Calculated properties

Formula, Symmetry, Case, experimental value, Functional, Result
zinc-blende ZnSe, -, -, volume = 22.76 Å³/atom (diffraction), AM05, volume 23.2 Å³/atom
monoclinic In4Ga3AlN8, "Pm, No. 6", -, -, GFN1-xTB (tight binding), bulk modulus 87 GPa
tetragonal K2MnHgF6, "I4/mmm, No. 139", -, -, r2SCAN, magnetic moment 0.00 μB/atom
orthorhombic GeSnO3, "Amm2, No. 38", -, -, HSEsol, calculated smallest direct gap 3.662 eV
ferroelectric sodium nitrite, -, +1.6% axial strain in the [010] direction, unstrained NaNO2 (Imm2): volume = 13.92 Å³/atom (diffraction), PBEsol, volume 13.4 Å³/atom
monoclinic ScAl2BN4, "Cm, No. 8", keeping the GaAl2BN4 lattice, -, PBE+D3(BJ), calculated band gap 1.38 eV
tetragonal CaSrHf2O6, "P4/mmm, No. 123", at 3 gigapascals, -, PET-OMat-S (machine-learned potential), bulk modulus 177 GPa
orthorhombic Ta5CrC6, "Cmmm, No. 65", -, -, PBE, density 13.01 g/cm³; mean distance to the nearest neighbour 2.184 Å; lattice constant a 4.444 Å; lattice constant b 13.29 Å; lattice constant c 4.448 Å; mean distance from the Cr site to its 6 nearest neighbours 2.211 Å
zinc-blende boron nitride, -, +1% equibiaxial strain in (001), "unstrained BN (hexagonal layered (hBN), P63/mmc): size of the birefringence = 0.9 (single crystal, at 250 nm, optically negative, imaging spectroscopic ellipsometry); unstrained BN (zincblende, F-43m): electronic permittivity = 4.46 (300 K), refractive index = 2.117 (nominally at 540-590 nm)", PBE, lowest optical phonon at the zone centre (negative if imaginary) 1005 cm⁻¹; mean electronic relative permittivity 4.632; long-wavelength refractive index (mean over directions) 2.152; birefringence (extraordinary less ordinary index) -0.016
orthorhombic SnGe2SiO8, "Pmmm, No. 47", "+1.5% (001) biaxial strain, out-of-plane dimension fixed", -, PBE, calculated band gap 0.97 eV
Zn4S3Se, Pm, "+1.5% uniaxial strain along [001], other dimensions held", -, HSE06@PBE, calculated smallest direct gap 2.816 eV
rhombohedral Sc2InAlO6, "R3, No. 146", -, -, PBEsol, hole mass (harmonic mean over directions) 1.642 m_e